Calculated properties

Q: What does PBEsol give for orthorhombic PtNiGeSi (No. 26) (-1% biaxial strain in the (001) plane)?
A: The volume is 13.9 Å³ per atom.

Task: estimate the r²SCAN result for tetragonal Pb₂RuTiO₆ (No. 87) (on the lattice of Pb2RuSnO6).
Answer: density of states within about 0.2 eV of the Fermi level 0.248 states/eV per atom, spin polarisation near the Fermi level -100 % and largest spin moment on one atom 1.463 μB

Q: What does rVV10 give for Ga4SeTe5 (Cm)?
A: The density is 5.739 g/cm³, the mean distance to the nearest neighbour is 2.761 Å, the lattice constant a is 16.27 Å, the lattice constant b is 4.047 Å, the lattice constant c is 8.824 Å and the β of the conventional cell is 97.16 °.

Q: What does PBEsol give for tetragonal Si₂GeC (No. 115) (+1.6% uniaxial strain along [110], other dimensions held)?
A: The density of states within about 0.2 eV of the Fermi level is 0.209 states/eV per atom and the mean Fermi velocity is 4.978 10⁵ m/s.

Task: estimate the PBE result for orthorhombic Hf₂VMoSi₄ (No. 47).
Answer: density of states within about 0.2 eV of the Fermi level 0.815 states/eV per atom

Q: What does PET-MAD-S 1.6 (machine-learned potential) give for Ti2NbN3 (Immm)?
A: The energy relative to the Pmmm order is -9.216 meV/atom.

Task: estimate the MACE-MPA-0 (machine-learned potential) result for Mo4FeCoB4 (P4/m) (-2% biaxial strain in the (110) plane).
Answer: energy relative to the unstrained cell 15.81 meV/atom and mean in-plane stress, positive in tension -12.73 GPa

Task: estimate the PBE+D3(BJ) result for trigonal Hf₂TiS₆ (No. 164) (-0.8% biaxial strain in the (0001) plane).
Answer: volume 20.1 Å³ per atom

Task: estimate the PBEsol result for trigonal InAlN₂ (No. 156) (at 10 GPa).
Answer: lattice constant a 3.241 Å, lattice constant c 5.369 Å, density 5.774 g/cm³, mean distance to the nearest neighbour 1.920 Å, shortest distance from In to its first shell of neighbours 2.063 Å and longest distance from In to its first shell of neighbours 2.134 Å

Task: estimate the Stillinger-Weber (force field) result for CdS (P63mc) (-0.5% biaxial strain in the (10-10) plane).
Answer: energy relative to the unstrained cell 0.515 meV/atom and mean in-plane stress, positive in tension -0.676 GPa

Q: What does r²SCAN give for tetragonal MoTi₃Nb₂N₆ (No. 123)?
A: The density is 6.995 g/cm³, the mean distance to the nearest neighbour is 2.122 Å, the lattice constant a is 3.063 Å, the lattice constant c is 12.89 Å and the mean distance from the Mo site to its 6 nearest neighbours is 2.184 Å.

Q: What does PBE give for trigonal Mg₈S₄Se₃Te (No. 156) (+1.5% biaxial strain in the (0001) plane)?
A: The lattice constant a is 4.236 Å, the lattice constant c is 26.98 Å, the density is 2.722 g/cm³, the mean distance to the nearest neighbour is 2.529 Å, the shortest distance from S to its first shell of neighbours is 2.451 Å and the longest distance from S to its first shell of neighbours is 2.543 Å.

Task: estimate the r²SCAN result for tetragonal CsFe₂F₇ (No. 140).
Answer: net magnetic moment 0.00 μB per atom

Task: estimate the PBEsol result for hexagonal zinc(II) selenide (-0.75% biaxial strain in the (0001) plane).
Answer: volume 22.2 Å³ per atom
Experiment gives unstrained ZnSe (P63mc) a volume of 22.39 Å³/atom (diffraction).

Task: estimate the r²SCAN result for zinc-blende AlP (F-43m).
Answer: volume 20.5 Å³ per atom

Q: What does PBE give for orthorhombic TaNbC₂ (No. 25)?
A: The density of states within about 0.2 eV of the Fermi level is 0.807 states/eV per atom and the mean Fermi velocity is 3.516 10⁵ m/s.

Task: estimate the PET-OMat-S (machine-learned potential) result for rhombohedral NiCu₄ (No. 166).
Answer: volume 11.5 Å³ per atom

Q: What does LDA give for tetragonal NaBi₂NbO₆ (No. 99)?
A: The hole mass (harmonic mean over directions) is 1.047 m_e.

Q: What does revPBE+SOC give for trigonal GaAlAs₂ (No. 156) (+3.6% biaxial strain in the (0001) plane)?
A: The hole mass (harmonic mean over directions) is 0.122 m_e.

Q: What does optB88-vdW give for trigonal Sn₂ZrSe₃Te₃ (No. 156)?
A: The density of states within about 0.2 eV of the Fermi level is 0.308 states/eV per atom.

Q: What does r²SCAN give for Zr10AlSi6Sn (P-31m)?
A: The calculated band gap is 0.00 eV.

Task: estimate the PBE+D3(BJ) result for hexagonal AlB₅P₆ (No. 187).
Answer: hole mass (harmonic mean over directions) 0.399 m_e

Q: What does r²SCAN give for orthorhombic BaSrZr₂O₆ (No. 38) (+2.4% uniaxial strain along [001])?
A: The calculated smallest direct gap is 3.996 eV.

Task: estimate the MACE-MPA-0 (machine-learned potential) result for rhombohedral BaMgS₂ (No. 166).
Answer: formation energy -1.62 eV per atom